Simulation summary

compound	symmetry	case	method	cell volume per atom [Å3/atom]	experimental value
ordered In₀.₂₅Ga₀.₇₅P	P3m1	-	PET-OMat-S (machine-learned potential)	22	-
K₂Tl₃InBr₆	C2	-	PET-OMat-S (machine-learned potential)	38	-
Y₂AsN	P4/mmm	-	r2SCAN meta-GGA	20	-
Li2TeI6	P-31m	-	MACE-MPA-0+D3(BJ) (machine-learned potential)	35	-
Sc₄N₃	Pm3̄m	-	SCAN+rVV10	13	-
SrIrGe₂	R3̄m	+1.5% (0001) biaxial strain	DFT-LDA	21	-
BaScSn	P4/nmm	-	r2SCAN meta-GGA	34	-
ordered Hf₀.₅Zr₁.₅Hg	P4mm	-	MS-B86bl	22	-
TaNbPt₂S₆Se₂	Cm	-1.5% (001) biaxial strain	GFN1-xTB (tight binding)	17	-
KRb₃AuICl₂	Pm	-	DFT (PBEsol)	38	-
BeCd₂O₃	Imm2	-	r2SCAN meta-GGA	12	-
ZrTa₂Mo	P4/mmm	-	HSE06 hybrid DFT	19	-
3R graphite (C)	-	under 1 GPa	optB88-vdW	9	C (R-3m) at ambient pressure: volume = 8.74 Å³/atom (diffraction)
La2Pd2GeAs	P-6m2	at 4 GPa	AM05	21	-
Ca₃S₂Se	P3̄m1	-2.4% (101̄0) biaxial strain	DFT (PBEsol)	23	-
MnAlGe	I4mm	-	DFT-LDA	12	MnAlGe (P4/nmm): volume = 15.15 Å³/atom (diffraction)